According to DFT (PBEsol), a (100)-oriented ordered CdS0.4Se0.4Te0.2 surface (I-4m2) (thickness t = 6.5 Å) has a computed E_g^dir of 1.143 eV. According to optB88-vdW, In2SeS (P63mc) has a computed E_g^dir of 0.569 eV. According to HSE06@PBE, a (100)-oriented theta-aluminum(III) oxide surface (C2/m) (thickness t = 17.4 Å) has a computed E_g^dir of 6.267 eV. In the lab, bulk Al2O3 (α (sapphire), R-3c) shows a band gap of 8.8 eV. At the HSE06@PBE level, a (010)-oriented Sr2CN2Cl2 surface (C2/m) (thickness t = 4.2 Å) shows a computed E_g^dir of 4.371 eV. At the PBEsol+D3 level, a (11-20)-oriented ordered In0.5Al0.5P0.5As0.5 surface (R3m) (thickness t = 4.1 Å) shows a computed E_g^dir of 1.992 eV. At the DFT (PBE) level, a (010)-oriented ordered Si0.75Ge0.25 surface (Imm2) (H-passivated thin film, t = 6.4 Å) shows a computed E_g^dir of 1.104 eV. According to PBE0@PBE, the (111) surface plane of diamond (carbon) (H-passivated thin film, t = 18.5 Å) has a computed E_g^dir of 3.868 eV. Experimentally, bulk C (Fd-3m) has a smallest direct gap of 7.3 eV (ultraviolet reflectance with Kramers-Kronig analysis). At the HSE06+D3(BJ) level, a (11-20)-oriented 9R-zinc monosulfide surface (R3m) (thickness t = 5.6 Å) shows a computed E_g^dir of 4.019 eV. As measured, bulk ZnS (zincblende, F-43m) has a band gap of 3.54 eV (300 K, direct). According to DFT (PBE), a (010)-oriented ordered Hf0.5Zr0.25Ti0.25O2 surface (Cmm2) (thickness t = 6.8 Å) has a computed E_g^dir of 3.636 eV. According to PBE0@PBE, a (110)-oriented SnHfS4 surface (Imma) (thickness t = 5.1 Å) has a computed E_g^dir of 3.027 eV. At the DFT (PBEsol) level, a (010)-oriented AgLi2Cl3 surface (Immm) (thickness t = 10.5 Å) shows a computed E_g^dir of 2.998 eV. At the HSE06@PBE level, Sb2STe2 (R3m) shows a computed E_g^dir of 0.646 eV. According to HSE06@PBE, the (0001) surface of β-Ge3N4 (P63/m) (7.7 Å film) has a computed E_g^dir of 1.952 eV. According to HSE06@PBE, a (11-20)-oriented zinc silicon nitride surface (P3m1) (thickness t = 9.1 Å) has a computed E_g^dir of 2.533 eV. At the rev-vdW-DF2 level, the (101) surface of tetragonal InTe (I4/mcm) (11.0 Å film) shows a computed E_g^dir of 0.770 eV. In experiments on bulk InTe (tetragonal TlSe-type, I4/mcm), the band gap is 0.4 eV (77 K, scanning tunnelling spectroscopy). According to DFT (PBE), zinc-blende magnesium selenide (F-43m) has a computed E_g^dir of 2.554 eV. Experimentally, it has a band gap of 4.05 eV (zinc blende, 300 K).